First-principles data

[r2SCAN] RbMg4P2As [P4/mmm], ε_[100] = +1.2%, uniaxial: volume = 25 Å³/atom
[MACE-MPA-0 (machine-learned potential)] ZrAu [P4/nmm]: volume = 20 Å³/atom
[PBEsol] Cu2ZnGeTe3S [Cm]: volume = 24 Å³/atom
[r2SCAN] ordered Mg0.875Zn0.125 [Fm-3m]: volume = 21 Å³/atom
[MS-B86bl] TaW [Cmmm]: volume = 17 Å³/atom
[SCAN] SrPtAs [P-6m2]: volume = 23 Å³/atom
[optB86b-vdW] CuAl2-type Ta2Ni [I4/mcm]: volume = 15 Å³/atom; vs lab value: volume 15.69 Å³/atom (diffraction)
[r2SCAN] ordered Mg0.25Cd0.25Zn0.5S [I-42m], ε_[110] = +1.5%, uniaxial: volume = 22 Å³/atom